## ZrTi$_5$N$_6$ (C2/m), +2% (001) biaxial strain
LAK results
calculated energy gap: 0.00 eV

## Au$_8$O$_3$S (P-42m)
HSE06@PBE results
calculated energy gap: 1.46 eV

## Ni$_2$CuSn (Amm2), +1.12% [010]/[001] shear strain
PBE results
calculated energy gap: 0.00 eV

## bcc Ta, +1.5% (001) biaxial strain
PBEsol results
calculated energy gap: 0.00 eV
lab value: unstrained Ta (Im-3m): band gap = 0 eV (a metal, no gap)

## rutile HfO$_2$ (P4$_2$/mnm), +3% [110] uniaxial strain
HSE03 results
calculated energy gap: 5.15 eV
lab value: unstrained HfO2 (monoclinic, P21/c): band gap = 5.7 eV

## GeSiO$_4$ (C2), +1.5% (001) biaxial strain
PBEsol+D3(BJ) results
calculated energy gap: 4.42 eV

## ScInAl$_2$O$_6$ (R3)
rSCAN results
calculated energy gap: 4.14 eV

## zincblende GaSb
LDA results
remark: doubtful: the gap is so narrow that the bands may be crossed or inverted
calculated energy gap: 0.13 eV
lab value: band gap = 0.7 eV (ZnS type, 298 K)

## SnCdSe2 (P4/mmm), -1.2% uniaxial strain along [001]
MS2 results
calculated energy gap: 0.00 eV

## In$_2$BiF (P4/nmm), -0.8% (001) biaxial strain
PBE+D3 results
calculated energy gap: 0.00 eV

## ZrMoO$_5$ (I4mm), under 8 GPa
HSE06@PBE results
calculated energy gap: 2.82 eV

## CuSnO$_2$, two-dimensional (2D) nanosheet, under an in-plane biaxial strain of +2.25%
PBEsol results
calculated energy gap: 0.00 eV

## Bi2PbSnO6 (R-3)
PBE results
calculated energy gap: 1.72 eV

## GeSi$_5$N$_8$ (I-4)
B3LYP results
calculated energy gap: 5.72 eV

## YSc$_2$In$_2$N$_5$ (R-3m), +1.6% (0001) biaxial strain
r2SCAN results
calculated energy gap: 1.25 eV

## LiCuIn2Se4 (I-4)
optB88-vdW results
calculated energy gap: 0.36 eV
lab value: LiCuIn2Se4 (alloy, I-42d): band gap = 1.5 eV

## Ta$_2$GeTe (Imm2), +1.5% (010) biaxial strain
PBEsol results
calculated energy gap: 0.00 eV

## γ-TiAl (P4/mmm), -2.4% (100) biaxial strain
PBE results
calculated energy gap: 0.00 eV
lab value: unstrained TiAl (phase not stated): band gap = 0 eV (metallic, no gap)

## Sn$_2$PtSe$_6$ (P-3m1)
r2SCAN+rVV10 results
calculated energy gap: 0.00 eV

## In$_3$GaPAs$_3$ (Pm)
SCAN results
calculated energy gap: 0.25 eV

## CaZn$_2$PBi (Pmmm)
PBEsol results
calculated energy gap: 0.00 eV

## fluorite TiO2 (Fm-3m)
HSEsol results
calculated energy gap: 2.51 eV
lab value: TiO2 (phase not stated): band gap = 3.0 eV (298 K)

## Bi$_2$OSeCl$_2$ (P-4m2)
PW91 results
calculated energy gap: 0.87 eV

## 2H-WSe$_2$ (P6$_3$/mmc), +1.5% (0001) biaxial strain
PBE0@PBE results
calculated energy gap: 1.90 eV
lab value: unstrained WSe2 (P63/mmc): band gap = 1.16 eV (single crystal, indirect, photocurrent spectroscopy)

## B2 TiPd (Pm-3m)
optB88-vdW results
calculated energy gap: 0.00 eV

## Mo$_2$Co$_2$NiSi$_4$ (P3m1), ε$_{biax}$ = +3% in the (0001) plane, all other strains zero
PBEsol results
calculated energy gap: 0.00 eV

## cristobalite-type BAsO$_4$, ε$_{biax}$ = +3% in the (110) plane, all other strains zero
LDA results
calculated energy gap: 4.78 eV

## gamma-LiAlO$_2$, -0.8% (001) biaxial strain
PBE0@PBE results
calculated energy gap: 7.26 eV

## InGaO$_3$ (R3m)
SCAN results
calculated energy gap: 0.00 eV
lab value: InGaO3 (β-Ga2O3 type, C2/m): band gap = 3.3 eV (approximate)

## SrCaTiSnO6 (Pmmm), at 2.5 GPa
r2SCAN results
calculated energy gap: 3.36 eV

## ZnV$_2$P$_4$O$_{14}$ (P-1)
PBE0 results
calculated energy gap: 3.88 eV

## Ti2PtNiSi4 (Pm), +1% biaxial strain in the (001) plane, other dimensions held
LDA results
calculated energy gap: 0.00 eV